Crystal  Space group  Case  Functional  Remark  Result  expt.
TaSiC2  P3m1  -  DFT (PBEsol)  -  density of states within about 0.4 eV of the Fermi energy 0.218 states/eV per atom  -
zinc-blende cadmium sulfide  F-43m  -  DFT-LDA  -  mean atomic volume 24 Å3/atom  volume = 24.81 Å³/atom (diffraction)
ordered CuGa0.5Al0.5O2  P-3m1  -  DFT (PBEsol)  -  lowest optical-branch frequency at the BZ center (negative for an imaginary mode) 61.99 cm^-1; average ε∞ 5.787  -
PtAgCu2 intermetallic  R3m  -  SevenNet-l3i5 (machine-learned potential)  -  mean atomic volume 15 Å3/atom  -
B4N3Sb  Cm  -  r2SCAN meta-GGA  -  calculated band gap Eg 0.0 eV  -
Pd3FeSn2  Pnma  -  DFT (PBE)  -  cell length a 7.389 Å; unit-cell parameter b 3.124 Å; length of lattice vector c 17.83 Å  -
Sr2HfZrO6  P4/mmm  -  HSE06@PBE  -  calculated band gap Eg 5.4 eV  -
NiAs-type chromium monotelluride  P63/mmc  spin-restricted  r2SCAN meta-GGA  -  density of states within about 0.4 eV of the Fermi energy 0.942 states/eV per atom  -
gallium telluride (GaTe)  -  two-dimensional (2D) nanosheet, +1% in-plane biaxial strain  DFT (PBEsol)  -  ionization energy 5.1 eV  -
palladium nickel germanide (PdNiGe)  P3m1  -0.8% isotropic strain within the (0001) plane  DFT (PBEsol)  doubtful: it relaxed to a cell whose proportions differ from the given one's by over 8%  calculated band gap Eg 0.0 eV  -
fcc copper  -  -  r2SCAN meta-GGA  -  bulk modulus K 164 GPa  bulk modulus = 140 GPa (cold-drawn)
HgPbO3  R32  -2% biaxial strain in the (0001) plane  PET-OMAD-S (machine-learned potential)  -  strain energy Es 6.250 meV per atom; average in-plane stress (tensile positive) -3.468 GPa  -
Ti4AlGeC2  P-6m2  +2.4% isotropic strain within the (0001) plane  PET-OMat-S (machine-learned potential)  -  strain energy Es 15.93 meV per atom; average in-plane stress (tensile positive) 7.358 GPa  -
rhombohedral barium titanate  -  uniaxially strained by +3% along [0001]  DFT (PBEsol)  doubtful  conduction-band effective mass 1.22 m₀  unstrained BaTiO3 (P4mm): electron mass = 6.5 m_e
B2 HfPt  Pm-3m  -  DFT (PBEsol)  -  mean atomic volume 18 Å3/atom  volume = 16.85 Å³/atom (diffraction)
titanium tin sulfide (TiSnS4)  I-4  -  DFT (PBEsol)  -  conduction-band effective mass 0.65 m₀  -
V2CSi  R-3m  -  DFT (PBE)  -  density of states within about 0.2 eV of the Fermi energy 0.960 states/eV per atom; average electron speed at the Fermi level 2.866 10⁵ m/s  -
hexagonal WSi2  P6222  -  DFT (PBE)  doubtful: it includes the strain energy of another functional's geometry  E_form -0.3 eV per atom  WSi2 (I4/mmm): formation enthalpy = -22.2 kcal/mol (298 K, listed as formation energy)
Cd2AgBiO4  Pmc21  -  DFT (PBEsol)  -  E_form -0.8 eV per atom  -
hafnium silicate (HfSiO4)  Cmmm  -  DFT (PBE)  -  lowest optical-branch frequency at the BZ center (negative for an imaginary mode) 152.1 cm^-1  -
CaPt2 intermetallic  Fd-3m  using the CaAl2 cell parameters  PET-OMat-S (machine-learned potential)  -  polycrystalline shear modulus in the Voigt-Reuss-Hill approximation 33.20 GPa; polycrystalline Young's modulus (Hill) 86.47 GPa; single-crystal elastic constant C11 108.2 GPa; single-crystal elastic constant C12 55.32 GPa; single-crystal elastic constant C44 38.67 GPa; polycrystalline Poisson's ratio ν (Hill average) 0.302  -
yttrium metaborate (YB3O6)  Ibam  -1.2% isotropic strain within the (100) plane  PET-OMat-S (machine-learned potential)  -  strain energy Es 3.568 meV per atom; average in-plane stress (tensile positive) -4.812 GPa  -
calcium lead hafnium oxide (CaPbHf2O6)  P4/mmm  -  DFT (PBEsol)  doubtful  mh* (harmonic average over directions) 1.824 m₀  -
lithium arsenide (Li3As)  Fm-3m  -  DFT (PBE)  -  polycrystalline shear modulus in the Voigt-Reuss-Hill approximation 31.70 GPa; polycrystalline Young's modulus (Hill) 75.08 GPa; single-crystal elastic constant C11 57.38 GPa; single-crystal elastic constant C12 30.76 GPa; single-crystal elastic constant C44 55.93 GPa  -